DFT results

Calculations on In2NiCe in Cmcm, #63 with r²SCAN yield a volume per atom of 22.0 Å3/atom.
Calculations on InLi in Fd-3m, #227 (compare: mixture) with LDA yield a LDA equilibrium volume of 18.54 Å3/atom and a formation energy in the local density approximation of -0.344 eV per atom. Experimentally, it has a volume of 19.53 Å³/atom (diffraction).
With r²SCAN, we obtain for Mn3K2P3 in Imm2, #44 (remark: the magnetic order is undecided) a largest atomic magnetic moment of 3.91 μ_B, a magnetisation μ0M of 0.26 T, a magnitude of the spin polarisation of the Fermi-level density of states of 90 % and an energy change from FM to the most stable non-FM ordering of -330 meV per magnetic atom.
With r²SCAN, we obtain for Tc2OsCrSr4O12 in Cm, #8 a volume per atom of 12.7 Å3/atom.
Calculations on V2MnAgBaO8 in Cm, #8 with r2SCAN+U yield a volume per atom of 14.6 Å3/atom.
With r²SCAN, we obtain for cubic potassium fluorosilicate a shear modulus of 12 GPa and a modulus of elasticity of 31 GPa.
Calculations on OsTc3Y2 in R-3m, #166 with r²SCAN yield a volume per atom of 18.2 Å3/atom.
Calculations on PdHg2Rb2Cl8 in C2/m, #12 with HSEsol yield a calculated smallest direct gap of 3.45 eV, a calculated band-gap energy (incl. SOC) of 3.38 eV, a D_calc of 4.42 g/cm^3 and an energy relative to competing phases of -10 meV atom⁻¹.
With HSE, we obtain for Cs2Na2SiSe4 in Ibam a calculated smallest direct gap of 3.47 eV.
Calculations on Al3Rh4Fe in Im-3m, #229 with r²SCAN yield a largest atomic magnetic moment of 3.37 μ_B, a magnetisation μ0M of 0.00 T, a magnitude of the spin polarisation of the Fermi-level density of states of 0.0 % and an energy change from FM to the most stable non-FM ordering of -90 meV per magnetic atom.
Calculations on NiPtO2 in P63/mmc with r²SCAN yield a magnetic moment per atom of 0.27 μB/atom.
With HSE, we obtain for LiPr2S2F3 in Immm (remark: 4f levels left out) a calculated Eg of 2.20 eV.